DFT results

compound & symmetry & case & theory & remark & result & measured \\
\hline
orthorhombic HfNb₂Si₆ & C222 & - & PET-OMAD-S (machine-learned potential) & - & Voigt–Reuss–Hill shear modulus 110.0 GPa; isotropic Young's modulus in the Voigt–Reuss–Hill (VRH) scheme 266.2 GPa; Hill-averaged Poisson ratio 0.210; longitudinal wave velocity of the polycrystalline aggregate 6.726 km s⁻¹; isotropic aggregate V_S 4.074 km s⁻¹; Debye temperature from elastic constants 545.6 K & - \\
tetragonal CaSrTi₂O₆ & P4mm & (001) in-plane biaxial strain of +1.5% & PBE & doubtful & hole conductivity effective mass (directional harmonic mean) 1.422 m_0 & - \\
monoclinic ordered Hf₀.₅Zr₀.₅S₂ & P2/m & (100) in-plane biaxial strain of -2% & PBE+D3(BJ) & without LO-TO splitting & maximum zone-center phonon frequency (no LO-TO splitting) 336 1/cm & - \\
Li2SbNbO6 & P4/m & - & SevenNet-l3i5 (machine-learned potential) & - & frequency of the lowest Γ-point optical mode (negative values denote imaginary frequencies) -188.1 1/cm & - \\
zinc blende CdS & - & at p = 4 GPa & PBEsol & - & lattice parameter a 5.724 Å; crystallographic density D_x 5.118 g/cm³; avg. NN distance r_NN 2.478 Å; distance from cadmium to the closest atom in its first coordination shell 2.478 Å; d_max from Cd to its first coordination shell 2.478 Å; relative volume change -5.515 % & CdS (cubic, F-43m) at ambient pressure: density 4.82 g/cm³; CdS (zincblende, F-43m) at ambient pressure: a = 5.82 Å (300 K) \\
naquite (FeSi) & - & uniaxial strain ∥ [001]: -3% & r²SCAN & - & calculated minimum direct band gap 0.277 eV & unstrained FeSi (cubic FeSi (B20), P213): smallest direct gap 0.07 eV (single crystal, 7 K, spectroscopic ellipsometry) \\
trigonal MgZn₃S₂Se₂ & P3m1 & uniaxial strain ∥ [0001]: -2.25% & PBE+D3 & - & energy relative to the unstrained structure 3.195 meV atom⁻¹; stress along the uniaxial loading direction (positive for tension) -2.080 GPa & - \\
VNbN2 & P4/mmm & - & SevenNet-l3i5 (machine-learned potential) & - & formation energy per atom -0.90 eV atom⁻¹ & - \\
monoclinic Mg₅HgO₆ & P2/m & - & MACE-MPA-0 (machine-learned potential) & - & formation energy per atom -2.33 eV atom⁻¹ & - \\
trigonal ordered Hg₀.₅Zn₀.₅Se & P3m1 & uniaxial strain ∥ [11̄00]: -2.4% & PBEsol & - & lattice parameter a 4.081 Å; c-axis length 20.69 Å; crystallographic density D_x 6.956 g/cm³; avg. NN distance r_NN 2.501 Å; distance from zinc to the closest atom in its first coordination shell 2.426 Å; d_max from Zn to its first coordination shell 2.501 Å & - \\
ThNi5 & P6/mmm & - & optB86b-vdW & - & electronic density of states near the Fermi level (within about 0.2 eV) 1.096 states/eV per atom; electron spin polarization in an energy window around E_F -21.06 %; highest spin moment of any atom 0.220 μB & - \\
hexagonal CaTe & P6₃/mmc & - & PBEsol & - & average volume per atom 38.6 A^3/atom & CaTe (Fm-3m): volume 31.93 Å³/atom (diffraction) \\